Calculated properties

hexagonal Ge₂MoN₄ [P6₃/mmc] by DFT (r2SCAN) -> net magnetization 0.00 Bohr magnetons per atom
monoclinic LiSm₂YTe₅ [C2/m] by DFT (r2SCAN) -> ρ_calc 5.69 g/cc, decomposition energy (negative if stable) 11 meV per atom
SrMnBi2 [I4/mmm] by DFT (r2SCAN) -> maximum on-site magnetic moment 4.29 μB, saturation magnetization 0.00 T, absolute value of the spin polarization at EF 0.00 %, lowest energy among non-FM spin configurations, referenced to FM -262 meV per magnetic atom; vs experiment: ordered moment 3.75 μB (single crystal, for Mn, 10 K, single-crystal neutron diffraction)
Ge2Si3Se5 [C2/m] by r2SCAN+rVV10 -> ρ_calc 3.88 g/cc, decomposition energy (negative if stable) 154 meV per atom, cohesive energy per atom 3.83 eV atom⁻¹, total density of states (TDOS) at EF 0.03 per eV per atom
hexagonal Ba₃Cu₂Ga [P6₃/mcm] by DFT (r2SCAN) -> cell volume per atom 37.8 Å^3/atom
Y2C3Te [C2/m], no spin by r2SCAN+rVV10 -> heat of formation -0.70 eV atom⁻¹
hexagonal Ni₂ZrGe [P6₃/mmc] by DFT (r2SCAN) (remark: the magnetic order is undecided) -> maximum on-site magnetic moment 0.12 μB, saturation magnetization 0.06 T, absolute value of the spin polarization at EF 38 %, lowest energy among non-FM spin configurations, referenced to FM 1 meV per magnetic atom
orthorhombic TiMnAuP [Amm2] by r2SCAN+rVV10 -> cell volume per atom 15.9 Å^3/atom
tetragonal RhGa₃P₂ [I-4m2] by r2SCAN+rVV10 -> net magnetization 0.00 Bohr magnetons per atom
orthorhombic MnFeCo₂(001) [Pmm2] by DFT (r2SCAN) -> surface energy γ 2.19 J m⁻²
orthorhombic Nb₆Si [Pmmn], NSP calculation by DFT (r2SCAN) -> ρ_calc 7.71 g/cc, cohesive energy per atom 6.18 eV atom⁻¹, total density of states (TDOS) at EF 0.944 per eV per atom
rhombohedral Mo₂O₃ [R-3c], transition: Néel by HSE06 fit to orders, Monte Carlo -> Néel point from a fit to magnetic orders with the HSE06 hybrid functional 1087 K
hexagonal Rh₂Si₂Se [P6₃/mmc] by r2SCAN+rVV10 -> computed band gap Eg 0.00 eV
tetragonal Mg₂SnGeP₄ [I-4], carriers: electrons by HSE06 with spin-orbit coupling where it matters, at 300 K -> electron density-of-states effective mass (HSE06) 0.63 m0
rhombohedral ordered Ba₀.₄Sr₀.₆O [R-3m] by DFT (r2SCAN) -> ρ_calc 5.47 g/cc, decomposition energy (negative if stable) 22 meV per atom, cohesive energy per atom 5.23 eV atom⁻¹
tetragonal BaMn₂N₂ [I4/mmm], transition: Néel by r2SCAN linear response, Monte Carlo -> Néel temperature from linear-response theory 1074 K
rhombohedral ZnSb [R-3m] by r2SCAN+D4 -> ρ_calc 5.63 g/cc, decomposition energy (negative if stable) 83 meV per atom, total density of states (TDOS) at EF 0.21 per eV per atom; vs experiment: ZnSb (Pbca): density 6.33 g/cm³ (300 K)
hexagonal ThC [P6₃/mmc] by DFT (r2SCAN) -> bulk modulus 129 GPa; vs experiment: ThC (Fm-3m): bulk modulus 125 GPa
VMn3 [Immm] by DFT (r2SCAN) -> bulk modulus 89 GPa
tetragonal ZrCoPd₂ [P4₂/mmc] by DFT (r2SCAN) -> maximum on-site magnetic moment 1.85 μB, saturation magnetization 0.31 T, absolute value of the spin polarization at EF 43 %, lowest energy among non-FM spin configurations, referenced to FM 10 meV per magnetic atom
Cd33Br64 [R-3] by r2SCAN+rVV10 -> net magnetization 0.00 Bohr magnetons per atom
orthorhombic Th₃Ir₂Ga₂ [Immm] by DFT (r2SCAN) -> ρ_calc 12.48 g/cc, cohesive energy per atom 6.27 eV atom⁻¹, total density of states (TDOS) at EF 0.679 per eV per atom
orthorhombic NaZnAl₂N₃ [Pbca] by DFT (r2SCAN) -> net magnetization 0.00 Bohr magnetons per atom
K14(Se3)(PO4)4 [P1] by DFT (r2SCAN) -> cell volume per atom 18.3 Å^3/atom
Co5SiP2 [Pbam] by r2SCAN+rVV10 -> cell volume per atom 10.8 Å^3/atom
tetragonal ordered Mg₀.₅Zn₀.₅Te [P-4m2], light: 520, lifetime: 1, gap: G0W0, bands: semilocal by a photovoltaic cell's simulation (drift-diffusion, with G0W0's gap and AMSET on r2SCAN's bands) -> power conversion efficiency under 520 nm laser illumination 0.00 %
monoclinic TaN₂ [C2/m] by r2SCAN+rVV10 -> heat of formation -1.11 eV atom⁻¹
Heusler Co2MnGa [Fm-3m] by DFT (r2SCAN) -> ρ_calc 8.80 g/cc, decomposition energy (negative if stable) 1 meV per atom, cohesive energy per atom 4.10 eV atom⁻¹, total density of states (TDOS) at EF 0.60 per eV per atom
monoclinic In₂RuO₅ [C2/c] by DFT (r2SCAN) -> computed band gap Eg 0.49 eV
monoclinic ScGeNbO₆ [C2/c] by DFT (r2SCAN) -> heat of formation -2.51 eV atom⁻¹
rhombohedral NaAgSc₂Se₄ [R-3m] by DFT (r2SCAN) -> net magnetization 0.00 Bohr magnetons per atom
BaIrGe3 [I4mm], (103) surface by DFT (r2SCAN) -> surface energy γ 0.95 J m⁻²